DFT results

* CV₂ in P3̄m1, -2.4% uniaxial deformation along [0001]: r2SCAN volume 11 Å³ per atom [measured: unstrained CV2 (Pbcn): volume = 10.99 Å³/atom (diffraction)]
* Mg4Sn3 in Immm, at 2 GPa: HISS volume 22 Å³ per atom
* SrCaSn₄O₁₀ in P1: MACE-MPA-0 (machine-learned potential) volume 14 Å³ per atom
* NbNi₃ in Pmmn: HSE06 volume 12 Å³ per atom [measured: volume = 12.32 Å³/atom (diffraction)]
* ZrAl5C4 in P3m1: r2SCAN volume 13 Å³ per atom
* wolframite InTaO₄, biaxial ε∥ = -1%, (001) plane: r2SCAN volume 12 Å³ per atom [measured: unstrained InTaO4 (P2/c): volume = 11.98 Å³/atom (diffraction)]
* Rh₅Ag in Cmmm: HSEsol volume 14 Å³ per atom
* Ba₃BiAs₄ in Immm, +2.25% uniaxial deformation along [001]: rVV10 volume 35 Å³ per atom
* Mn₅Al₂ in R3̄m: SevenNet-0 (machine-learned potential) volume 12 Å³ per atom
* Cu₂O in Fm3̄m: LDA volume 11 Å³ per atom [measured: Cu2O (Pn-3m): volume = 12.97 Å³/atom (diffraction)]
* Ca₂ZnSn in Fm3̄m: PBEsol volume 26 Å³ per atom
* KLiZnS₂ in I4̄m2: SCAN+rVV10 volume 20 Å³ per atom
* CaPbTl₂Se₂I₂ in R3m: rev-vdW-DF2 volume 34 Å³ per atom
* Sn₆C₅Si₅ in P3m1: MACE-MPA-0 (machine-learned potential) volume 19 Å³ per atom
* Ti₃O in R32, P = 6 GPa: GFN1-xTB (tight binding) volume 14 Å³ per atom [measured: Ti3O (P-31c) at ambient pressure: volume = 13.72 Å³/atom (diffraction)]
* LaAlS3 in R-3c: r2SCAN volume 20 Å³ per atom